## Al2In3P3As2 [No. 8]
PBE+D3(BJ) results
remark: doubtful: it includes the strain energy of another functional's geometry
E_form: -0.31 eV/atom

## ZnSiAsSb [No. 160]
PBEsol results
lattice parameter a: 4.099 Å
unit-cell parameter c: 20.04 Å
mass density: 4.956 g/cm3
average nearest-neighbor distance: 2.423 Å
minimum interatomic distance: 2.324 Å

## AlBCO [No. 156], two-dimensional (2D) nanosheet, 1L
rev-vdW-DF2 results
average nearest-neighbor distance: 1.711 Å
distance between the outermost atomic planes: 2.804 Å
lattice parameter a: 2.833 Å

## D03 GaFe3(1 1 0) surface [No. 225], 4.0 Å thin film
LDA results
net spin moment: 1.91 μ_B/atom

## orthorhombic zinc silicon nitride [No. 33], Si-site Bi, on 1 of 8 sublattice sites
PBE results
net spin magnetization integrated over the cell: 0.969 μ_B
largest local magnetic moment (spin contribution): 0.176 μ_B

## Li-Pd-Ag-In compound LiPdAgIn [No. 216], (1 1 0) surface plane, 6.8 Å thin film
MACE-MPA-0 (machine-learned potential) results
γ_surf: 0.83 J/m2

## 2H-tungsten(IV) selenide, neutral W vacancy defect, 24 atoms/cell
HSE06 results
remark: doubtful: the moment doesn't fit the electron count, so bands are partly filled on this k-mesh
theoretical gap between the highest occupied and lowest unoccupied levels: 0.000 eV
net spin magnetization integrated over the cell: 1.489 μ_B
largest local magnetic moment (spin contribution): 0.117 μ_B

## LaIrIn5 [P4/mmm], neutral Ir-on-In antisite (11-fold site), 28-atom cell
r2SCAN results
D(E) averaged from about 0.4 eV below to about 0.4 eV above EF: 0.402 states/eV per atom

## TaZrSe4 (tantalum zirconium selenide) [No. 15], Zr-site Al, 25% Al doping
PBE+D3(BJ) results
lattice parameter a: 12.04 Å
length of lattice vector b: 7.195 Å
unit-cell parameter c: 6.189 Å
mean dopant-site bond length (CN = 6): 2.557 Å
change in cell volume per atom: -0.394 %

## YSc2InN4 (yttrium scandium indium nitride) [No. 119], In-site Ge, biaxial ε∥ = -0.75% on (001), doping level 1/5
r²SCAN+D3(BJ) results
substitutional energy: 1.64 eV

## MoGeSi [I4mm], (110) surface, 6.9 Å film
PBE results
vacuum work function: 4.20 eV

## Nb-Ni-Al compound NbNiAl2 [No. 119], (1 0 0) surface plane, 3.8 Å thin film
r2SCAN results
vacuum work function: 3.96 eV

## Ge2Si5C [I-4], Mg substituting for Si (next to 4 Si), 1 in 20
vdW-DF-cx results
remark: doubtful: it includes the strain energy of another functional's geometry
substitutional energy: 2.36 eV

## Sr-Ag-Hg compound SrAg2Hg [No. 63], (0 0 1) surface plane, 3.8 Å thin film
r2SCAN results
remark: doubtful: it includes the strain energy of another functional's geometry
γ_surf: 0.77 J/m2

## Hf5NbN6 (hafnium niobium nitride) [No. 12], (1 0 0) surface plane, 9.5 Å thin film
PBEsol results
average nearest-neighbor distance: 2.160 Å
height difference between the highest and lowest nuclei in the film: 7.748 Å
minimum interatomic distance: 2.102 Å

## AgCuIn2S4 (silver copper indium sulfide) [No. 82]
PBEsol results
lattice parameter a: 5.613 Å
unit-cell parameter c: 11.29 Å
mass density: 4.941 g/cm3
average nearest-neighbor distance: 2.360 Å
minimum interatomic distance: 2.282 Å

## Y2CaTe2Se2 [No. 10]
HSE06@PBE results
theoretical electronic band gap: 1.74 eV

## ZnCuAsBr [No. 160]
r2SCAN results
theoretical electronic band gap: 0.00 eV

## V-Mo-Ni compound VMoNi4 [No. 12], (1 1 0) surface plane, 9.8 Å thin film
PBE results
vacuum work function: 4.49 eV

## LaAl4 [I4/mmm], (100) surface, 6.5 Å film
WC results
vacuum work function: 3.69 eV

## NbP (niobium monophosphide) [No. 109], (1 1 0) surface plane, 10.6 Å thin film
WC results
vacuum work function: 3.90 eV

## NbTaLiNaO6 [No. 146]
rSCAN results
remark: doubtful: it includes the strain energy of another functional's geometry
E_form: -2.84 eV/atom

## Mo-W compound MoW5 [No. 65], (0 1 0) surface plane, 20.2 Å thin film
PBE results
D(E) averaged from about 0.2 eV below to about 0.2 eV above EF: 0.577 states/eV per atom

## WMoTe4 (tungsten molybdenum telluride) [No. 51]
PET-OMAD-S (machine-learned potential) results
remark: doubtful: it includes the strain energy of another functional's geometry
E_form: -0.15 eV/atom

## BiSnSbTe4 [No. 160], two-dimensional (2D) nanosheet, 1L
PBE+rVV10L results
energy of cleavage: 0.30 J/m2

## In3Al2GaN6 (indium aluminum gallium nitride) [No. 8], N-site C (site 4 of 4), on 1 of 24 sublattice sites
PBEsol results
substitutional energy: 3.76 eV

## HfTiS4 [P-3m1], Sb substituting for Hf, 25% Sb
revTPSS results
remark: doubtful: the moment doesn't fit the electron count, so bands are partly filled on this k-mesh
theoretical gap between the highest occupied and lowest unoccupied levels: 0.000 eV

## CaF2 (calcium difluoride), (010) slab, thickness of about 8 Å, with substitution of the outermost F by Cl
LDA results
electron affinity (EA): 3.90 eV

## β-HgS [F-43m], (110) surface, 4.2 Å film
HSE06 results
ionization potential (IP): 6.10 eV
experiment: HgS (phase not stated): ionisation energy 5.9 eV (photoelectric threshold)

## HfTiTa2Si8 (hafnium titanium tantalum silicide) [No. 6], neutral Si vacancy defect (site 5 of 8), 24 atoms/cell
r2SCAN results
D(E) averaged from about 0.4 eV below to about 0.4 eV above EF: 0.282 states/eV per atom

## Ag2GeS3(0 1 0) surface [No. 36], 7.0 Å thin film
PBE results
theoretical Eg (direct): 1.237 eV
experiment: bulk Ag2GeS3 (Cmc21): smallest direct gap 2.13 eV (powder, UV-vis diffuse reflectance)

## Pd-Au-Sn compound PdAuSn8 [No. 21], (1 0 0) surface plane, 6.6 Å thin film
r2SCAN results
vacuum work function: 4.00 eV